crystal & space group & system & theory & remark & result & measured \\
\hline
Sr2Fe2OS2F2 & I4/mmm & spins ferromagnetic & LAK & - & density of states within about 0.2 eV of the Fermi energy 0.212 states/eV per atom; DOS spin polarization near E$_F$ -100 %; largest single-site spin moment (m$_{max}$) 3.578 μB & Sr2Fe2OS2F2 (I4/mmm): ordered moment = 3.3 μB (for Fe, 12 K, neutron powder diffraction) \\
titanium mononitride & Fm$\bar{3}$m & lattice fixed to that of ZrN & DFT (PBEsol) & - & density of states within about 0.2 eV of the Fermi energy 0.575 states/eV per atom; avg. Fermi velocity v$_F$ 5.558 10⁵ m/s & - \\
VNbS4 & P-6m2 & -1.2% biaxial strain in the (0001) plane & optB86b-vdW & - & density of states within about 0.2 eV of the Fermi energy 0.636 states/eV per atom; DOS spin polarization near E$_F$ -17.17 %; largest single-site spin moment (m$_{max}$) 0.884 μB & - \\
Pb$_2$ScKO$_6$ & Amm2 & - & DFT-LDA & doubtful & density of states within about 0.2 eV of the Fermi energy 0.044 states/eV per atom & - \\
ReMoS$_2$Se$_2$ & P$\bar{6}$m2 & ε$_{biax}$ = +1.6% in the (0001) plane, all other strains zero & DFT-LDA & - & density of states within about 0.2 eV of the Fermi energy 0.461 states/eV per atom & - \\
SnGe$_4$C & P3m1 & - & DFT (PBEsol) & - & density of states within about 0.2 eV of the Fermi energy 0.194 states/eV per atom & - \\
rock-salt aluminium antimonide & - & - & RPBE & - & density of states within about 0.2 eV of the Fermi energy 0.583 states/eV per atom; avg. Fermi velocity v$_F$ 8.625 10⁵ m/s & - \\
Zn$_3$AsSb & Pm$\bar{3}$m & - & DFT (PBEsol) & doubtful & density of states within about 0.2 eV of the Fermi energy 0.907 states/eV per atom & - \\
Co2PdNiGe4 & Pm & - & DFT (PBEsol) & - & density of states within about 0.2 eV of the Fermi energy 0.415 states/eV per atom & - \\
Al$_3$In$_3$Au$_2$Co$_2$ & Pm & (001) biaxial strain, ε = -1.2% & DFT (r2SCAN) & doubtful & density of states within about 0.2 eV of the Fermi energy 0.328 states/eV per atom & - \\
famatinite Cu3SbS4 & I-42m & - & DFT-LDA & - & density of states within about 0.2 eV of the Fermi energy 0.208 states/eV per atom & - \\
Pt$_3$Ge & C2/m & - & DFT (PBEsol) & doubtful & density of states within about 0.2 eV of the Fermi energy 0.233 states/eV per atom & - \\